PBE run on TaW4CN4 (P-6m2, #187), +3% equibiaxial strain in (0001) finished: lattice constant a = 2.992 Å, lattice constant c = 14.13 Å, density = 14.92 g/cm³, mean distance to the nearest neighbour = 2.222 Å, shortest distance from Ta to its first shell of neighbours = 2.249 Å, longest distance from Ta to its first shell of neighbours = 2.249 Å
PBE+D3(BJ) run on rhombohedral SbI3 (R-3) finished: lattice constant a = 7.387 Å, lattice constant c = 20.47 Å, density = 5.175 g/cm³, mean distance to the nearest neighbour = 3.017 Å; vs experiment: a = 7.47 Å (hR8), density = 4.92 g/cm³ (290 K)
PBE run on Tb2FeHg8 (P4/mmm, #123) finished: lattice constant a = 4.729 Å, lattice constant c = 11.77 Å
PBE run on Li2TaNbO6 (R-3, #148), +1.5% axial strain in the [0001] direction finished: lattice constant a = 5.186 Å, lattice constant c = 14.06 Å, density = 5.836 g/cm³, mean distance to the nearest neighbour = 2.001 Å, shortest distance from Li to its first shell of neighbours = 2.009 Å, longest distance from Li to its first shell of neighbours = 2.009 Å
r2SCAN run on HfWO5 (C2, #5), +1.2% equibiaxial strain in (100) finished: lattice constant a = 12.81 Å, lattice constant b = 4.942 Å, lattice constant c = 5.640 Å, density = 8.451 g/cm³, mean distance to the nearest neighbour = 1.898 Å, shortest distance from W to its first shell of neighbours = 1.779 Å
PBEsol run on vacancy-ordered double perovskite Cs2TiCl6 (remark: doubtful) finished: lattice constant a = 10.20 Å; vs experiment: a = 10.235 Å (powder X-ray diffraction)
r2SCAN run on Ga4PAs3 (Amm2), +1.5% biaxial strain in the (001) plane finished: lattice constant a = 4.030 Å, lattice constant b = 8.057 Å, lattice constant c = 11.07 Å, density = 4.939 g/cm³, mean distance to the nearest neighbour = 2.423 Å, shortest distance from P to its first shell of neighbours = 2.397 Å
PBE run on Ta2O5 (Pmm2, #25), +1% equibiaxial strain in (100) finished: lattice constant a = 3.859 Å, lattice constant b = 7.490 Å, lattice constant c = 6.293 Å, density = 8.068 g/cm³, mean distance to the nearest neighbour = 1.951 Å, shortest distance from O to its first shell of neighbours = 1.926 Å; vs experiment: unstrained Ta2O5 (phase not stated): density = 7.93 g/cm³ (298 K)
PBEsol run on LaYAl2O6 (I-42m) finished: lattice constant a = 5.257 Å, lattice constant c = 7.538 Å, density = 6.022 g/cm³, mean distance to the nearest neighbour = 1.993 Å
PBE run on Mo6PbSe4S4 (P-1), -0.5% biaxial strain in the (001) plane finished: lattice constant a = 6.657 Å, lattice constant b = 6.756 Å, lattice constant c = 6.828 Å, density = 6.637 g/cm³, mean distance to the nearest neighbour = 2.485 Å, shortest distance from Pb to its first shell of neighbours = 2.884 Å
PBEsol run on ordered AgCl0.75Br0.25 (P4/mmm, #123) finished: lattice constant a = 3.375 Å, lattice constant c = 13.46 Å, density = 6.692 g/cm³, mean distance to the nearest neighbour = 2.908 Å
PBE run on TaTiN2 (Imm2, #44), +2% equibiaxial strain in (010) finished: lattice constant a = 2.989 Å, lattice constant b = 5.569 Å, lattice constant c = 5.169 Å, density = 9.912 g/cm³, mean distance to the nearest neighbour = 2.213 Å, shortest distance from Ta to its first shell of neighbours = 2.212 Å
PBEsol run on AlGa2P3 (I-4m2), +2% biaxial strain in the (001) plane finished: lattice constant a = 3.931 Å, lattice constant c = 16.02 Å, density = 3.479 g/cm³, mean distance to the nearest neighbour = 2.376 Å, shortest distance from Al to its first shell of neighbours = 2.377 Å, longest distance from Al to its first shell of neighbours = 2.377 Å
PBE run on α-GaPO4 (P3_121, #152) finished: lattice constant a = 5.010 Å, lattice constant c = 11.26 Å, density = 3.354 g/cm³, mean distance to the nearest neighbour = 1.596 Å, shortest distance from O to its first shell of neighbours = 1.547 Å, longest distance from O to its first shell of neighbours = 1.547 Å; vs experiment: a = 4.92 Å (powder, X-ray diffraction), density = 3570 kg/m³
PBEsol run on PbZnTe2 (R-3m, #166) finished: lattice constant a = 4.231 Å, lattice constant c = 21.28 Å, density = 7.970 g/cm³, mean distance to the nearest neighbour = 2.947 Å
r2SCAN run on L21 Cu2NiSn finished: lattice constant a = 6.005 Å, density = 9.338 g/cm³, mean distance to the nearest neighbour = 2.600 Å; vs experiment: a = 5.958 Å (Cu2MnAl type)
r2SCAN run on TiWSi4 (Amm2) finished: lattice constant a = 3.843 Å, lattice constant b = 3.374 Å, lattice constant c = 12.89 Å, density = 6.835 g/cm³, mean distance to the nearest neighbour = 2.545 Å, shortest distance from Ti to its first shell of neighbours = 2.617 Å
PBEsol run on Hf5C2N3 (I4/mmm, #139), -1.2% axial strain in the [001] direction finished: lattice constant a = 3.213 Å, lattice constant c = 22.45 Å, density = 13.73 g/cm³, mean distance to the nearest neighbour = 2.225 Å, shortest distance from C to its first shell of neighbours = 2.204 Å, longest distance from C to its first shell of neighbours = 2.272 Å
PBE run on ordered Hf0.25Zr0.75O2 (P1, #1), +3% axial strain in the [001] direction finished: lattice constant a = 5.161 Å, lattice constant b = 5.177 Å, lattice constant c = 5.526 Å, density = 6.622 g/cm³, mean distance to the nearest neighbour = 2.083 Å, shortest distance from Hf to its first shell of neighbours = 2.039 Å
PBE run on TaVC2 (R-3m, #166) finished: lattice constant a = 3.078 Å, lattice constant c = 14.88 Å, density = 10.44 g/cm³, mean distance to the nearest neighbour = 2.150 Å
PBEsol run on Cd3SeTe2 (Imm2, #44) finished: lattice constant a = 4.488 Å, lattice constant b = 13.45 Å, lattice constant c = 6.320 Å, density = 5.844 g/cm³, mean distance to the nearest neighbour = 2.690 Å, shortest distance from Cd to its first shell of neighbours = 2.634 Å
PBE+D3(BJ) run on Bi2Te3 (R-3m, #166), -1.6% equibiaxial strain in (0001) finished: lattice constant a = 4.323 Å, lattice constant c = 30.75 Å, density = 8.017 g/cm³, mean distance to the nearest neighbour = 3.091 Å, shortest distance from Te to its first shell of neighbours = 3.057 Å, longest distance from Te to its first shell of neighbours = 3.230 Å; vs experiment: unstrained Bi2Te3 (R-3m): a = 4.35 Å; unstrained Bi2Te3 (hexagonal, R-3m): density = 7.74 g/cm³ (298 K)
PBEsol run on PbTiO3 (R3m), -1% uniaxial strain along [0001] finished: lattice constant a = 5.571 Å, lattice constant c = 6.828 Å, density = 8.227 g/cm³, mean distance to the nearest neighbour = 1.999 Å, shortest distance from O to its first shell of neighbours = 1.870 Å, longest distance from O to its first shell of neighbours = 2.089 Å; vs experiment: unstrained PbTiO3 (P4mm): density = 7.94 g/cm³
PBEsol run on Ba2FeNbO6 (P4/mmm, #123), +0.8% equibiaxial strain in (001) finished: lattice constant a = 4.026 Å, lattice constant c = 8.198 Å, density = 6.489 g/cm³, mean distance to the nearest neighbour = 2.145 Å, shortest distance from O to its first shell of neighbours = 1.955 Å, longest distance from O to its first shell of neighbours = 2.144 Å